First-principles data

LaIrSi3 (space group I4mm, no. 107) / PBE / electronic density of states near the Fermi level (within about 0.2 eV): 0.332 states/eV per atom
LuYO3 (space group P3m1, no. 156) / PBE / calculated energy band gap: 4.26 eV
Al5PAs3Sb (space group Imm2, no. 44) / PBE / cell parameter a: 4.093 Å / b: 4.094 Å / lattice parameter c: 28.89 Å
rutile tin(IV) oxide (space group P42/mnm, no. 136), (001) slab, film 4.8 angstroms in thickness / PBE (remark: doubtful: it includes the strain energy of another functional's geometry) / surface energy σ: 1.92 J/m2
HfO2 (space group Pca21), (100) surface, 10.5 Å film / PBE / calculated energy band gap: 4.16 eV; vs measured: bulk HfO2 (phase not stated): band gap 5.9 eV
zinc blende tantalum(IV) carbide, (110) slab, film 6.8 angstroms in thickness / r2SCAN / E_vac − E_CBM: 4.05 eV
AuGaAl (space group F-43m, no. 216), (110) slab, film 6.5 angstroms in thickness / PBE / average nearest-neighbour interatomic distance: 2.649 Å / height difference between the highest and lowest nuclei in the film: 4.751 Å / shortest nearest-neighbor distance: 2.625 Å
MoSeTe (space group R3m, no. 160), two-dimensional structure, number of layers: 1 / PBE+D3(BJ) (remark: doubtful) / ionisation energy: 5.47 eV
InGaSeTe (space group P3m1, no. 156), two-dimensional structure, number of layers: 1 / SevenNet-0+D3(BJ) (machine-learned potential) / cleaving energy: 0.45 J/m2
hafnium(IV) selenide, neutral Hf monovacancy (V_Hf) in a sheet, 36-atom supercell, Hf-rich conditions / PBEsol+D3(BJ)-ATM (remark: doubtful: it includes the strain energy of another functional's geometry) / formation enthalpy: 7.20 eV
zinc monoxide (space group Imm2, no. 44), N-on-O substitution (N_O), -4.5% equibiaxial strain parallel to (110), N doping level 25% / PBE / calculated largest gap near EF: 0.899 eV / calculated energy gap between occupied and unoccupied states: 0.000 eV; vs measured: undoped ZnO (wurtzite, P63mc): band gap 3.2 eV
TiNb7N8 (space group Pmm2, no. 25), neutral N monovacancy (V_N) (site 3 of 4), 32 atoms per supercell, pure elements as reference / PBEsol / formation enthalpy: 3.08 eV
GeSb (space group Fm-3m) / PET-OMat-S (machine-learned potential) / V/N: 24.8 Å³ per atom
Hf4ZrC2N3 (space group Imm2, no. 44), (010) slab, film 9.2 angstroms in thickness / PBE / surface energy σ: 1.51 J/m2
potassium fluoride, slab cut parallel to the (110) plane, around 11 Å in thickness / PBEsol / ionisation energy: 5.62 eV
Cs2PbGeI6 (space group P4/m, no. 83) / PBE (remark: doubtful: the cell and its end members may not have kept one structure) / mixing enthalpy with respect to P4/mbm CsPbI3 and P4/mbm CsGeI3: 7.330 meV/atom
TiMoSi4 (space group F222), (110) surface, 6.0 Å film / LDA / average nearest-neighbour interatomic distance: 2.429 Å / height difference between the highest and lowest nuclei in the film: 5.439 Å / shortest nearest-neighbor distance: 2.355 Å
dhcp cobalt metal, (0001) slab, film 4.0 angstroms in thickness / PBE / E_vac − EF: 4.98 eV; vs measured: Co (hcp, P63/mmc): work function 5.1 eV ((0001) face, 300 K, photoemission)
ZrRe2 (space group P63/mmc, no. 194), neutral Re monovacancy (V_Re) (site 2 of 2), 36-atom supercell, Zr-rich conditions / PET-MAD-S 1.6 (machine-learned potential) / formation enthalpy: 1.73 eV
InAl2Sb3 (space group P3m1, no. 156) / PBEsol / calculated largest gap near EF: 0.802 eV / calculated energy gap between occupied and unoccupied states: 0.802 eV
In3Al2N5 (space group R3m, no. 160), Ti-on-In substitution (Ti_In) (site 2 of 3), site fraction 1/12 / r²SCAN+rVV10 (remark: doubtful) / energy of substitution: -2.60 eV
La2Ti2O7 (space group Cmc21) / HSE06 / calculated largest gap near EF: 4.402 eV / calculated energy gap between occupied and unoccupied states: 4.402 eV; vs measured: La2Ti2O7 (P21): optical gap 4.0 eV
MgZnO2 (space group P3m1, no. 156), In-on-Mg substitution (In_Mg), (0001)-oriented, in-plane biaxial strain of -1.5%, 1 of 9 sites doped / SevenNet-l3i5 (machine-learned potential) / energy of substitution: 3.33 eV
GaAlAsSb (space group Pmm2, no. 25), Se-on-Sb substitution (Se_Sb), x_Se = 12.5% / PBE / calculated energy gap between occupied and unoccupied states: 0.000 eV
LuAu2In (space group Fm-3m, no. 225), Al-on-In substitution (Al_In), x_Al = 25% / PBE / electronic density of states near the Fermi level (within about 0.4 eV): 0.377 states/eV per atom
CaHf2O5 (space group Cmcm), H substituting for O (next to 2 Ca and 2 Hf), 1 in 20 / LDA / cell parameter a: 3.885 Å / b: 10.62 Å / lattice parameter c: 10.83 Å / avg. dopant–NN distance (4 neighbors): 2.290 Å / volume change per atom: 0.336 %
TiVCN (space group R3m, no. 160) / optB86b-vdW / electronic density of states near the Fermi level (within about 0.4 eV): 0.450 states/eV per atom
TaW (space group Cmmm, no. 65) / PBE / calculated energy band gap: 0.00 eV
GeBi2Sb2Te7 (space group P3m1), Cl substituting for Te (site 2 of 7), 1 in 21 / rev-vdW-DF2 / calculated largest gap near EF: 0.250 eV / calculated energy gap between occupied and unoccupied states: 0.000 eV
GaBN2 (space group R3m, no. 160), (11-20) slab, film 4.3 angstroms in thickness / HSE06@PBE / calculated direct gap Eg,dir: 2.071 eV
GaAlTe2 (space group P3m1, no. 156), two-dimensional structure, number of layers: 1 / PBE+D3 / calculated direct gap Eg,dir: 2.098 eV
tritin tetranitride (space group P31c, no. 159), C-on-N substitution (C_N) (site 4 of 4), site fraction 1/16 / r2SCAN / calculated largest gap near EF: 0.719 eV / calculated energy gap between occupied and unoccupied states: 0.719 eV; vs measured: undoped Sn3N4 (γ, spinel, Fd-3m): band gap 1.55 eV